We ran DFT (PBE) on trigonal MnReYbSb2 (space group No. 156) (at 2 GPa) and found that its a-axis lattice constant is 3.933 Å, its lattice parameter c is 8.387 Å, its theoretical density is 9.724 g/cm3, its average nearest-neighbor distance ⟨dNN⟩ is 2.719 Å, its smallest first-neighbour distance of antimony is 2.647 Å and its longest Sb–neighbour distance in the first coordination sphere is 2.726 Å.

When 2H-SiGe ([0001] axis strained uniaxially by -2.4%) is calculated with DFT (PBE), the a-axis lattice constant is 3.966 Å, the lattice parameter c is 6.370 Å, the theoretical density is 3.856 g/cm3, the average nearest-neighbor distance ⟨dNN⟩ is 2.406 Å, the smallest first-neighbour distance of silicon is 2.406 Å and the longest Si–neighbour distance in the first coordination sphere is 2.418 Å.

We ran DFT (PBEsol) on Ni5AgSn2 (space group Amm2) (at 5 GPa) and found that its a-axis lattice constant is 4.265 Å, its lattice parameter b is 5.394 Å, its lattice parameter c is 9.018 Å, its theoretical density is 10.23 g/cm3, its average nearest-neighbor distance ⟨dNN⟩ is 2.548 Å and its ⟨d⟩ from the Ag site to its 12 NNs is 2.650 Å.

When Pb2CuTeO6 (space group I4/m) is calculated with DFT (r2SCAN), the a-axis lattice constant is 5.411 Å, the lattice parameter c is 8.850 Å, the theoretical density is 8.993 g/cm3, the average nearest-neighbor distance ⟨dNN⟩ is 2.088 Å, the smallest first-neighbour distance of oxygen is 1.931 Å and the longest O–neighbour distance in the first coordination sphere is 1.970 Å.

We ran PBE+D3(BJ) on monoclinic ZrHfSe2Te2 (space group No. 6) ([010] axis strained uniaxially by -2%) and found that its a-axis lattice constant is 6.387 Å, its lattice parameter b is 3.723 Å, its lattice parameter c is 6.600 Å, its theoretical density is 7.225 g/cm3, its average nearest-neighbor distance ⟨dNN⟩ is 2.730 Å and its smallest first-neighbour distance of zirconium is 2.670 Å.

When MgCd2ZnTe4 (space group Pm) (at 6 GPa) is calculated with DFT (r2SCAN), the a-axis lattice constant is 7.570 Å, the lattice parameter b is 4.366 Å, the lattice parameter c is 7.605 Å, the theoretical density is 5.784 g/cm3, the average nearest-neighbor distance ⟨dNN⟩ is 2.638 Å and the smallest first-neighbour distance of zinc is 2.571 Å.

We ran DFT (r2SCAN) on orthorhombic tridymite (silicon(IV) oxide) (space group No. 20) and found that its a-axis lattice constant is 4.959 Å, its lattice parameter b is 8.820 Å, its lattice parameter c is 8.258 Å, its theoretical density is 2.210 g/cm3 and its average nearest-neighbor distance ⟨dNN⟩ is 1.607 Å. In experiments on it, a = 5.034, b = 8.755, c = 8.212 Å (diffraction, on the paper's own axes) and the density is 2.26 g/cm³ (α-tridymite).

We ran DFT (PBE) on tetragonal Ag3Cu2Au3 (space group No. 115) and found that its a-axis lattice constant is 4.040 Å, its lattice parameter c is 8.080 Å, its theoretical density is 13.12 g/cm3, its average nearest-neighbor distance ⟨dNN⟩ is 2.851 Å, its smallest first-neighbour distance of copper is 2.848 Å and its longest Cu–neighbour distance in the first coordination sphere is 2.865 Å.